compound & space group & case & functional & atomic volume [A^3/atom] & lab value \\
\hline
NiS6F2 & C2/m & - & rVV10 & 19.1 & - \\
SrCaPt$_{3}$Zn & R3m & - & AM05 & 18.7 & - \\
GeSi$_{2}$ & P3m1 & under uniaxial strain of -1.2% in the [0001] direction & GGA-PBEsol & 20.7 & - \\
TiCr2 & Fd-3m & - & GGA-PBEsol & 13.0 & TiCr2 (P63/mmc): volume = 14.05 Å³/atom (diffraction) \\
Sc4Nb3VSi4 & I-42m & - & GGA-PBEsol & 17.6 & - \\
BeZn2Se3 & P3m1 & - & GGA-PBEsol & 20.5 & - \\
TaMn$_{4}$Ru & F$\bar{4}$3m & (111) plane strained biaxially by -2% & BEEF-vdW & 12.2 & - \\
Sn2SSe2Te & P3m1 & - & rev-vdW-DF2 & 27.4 & - \\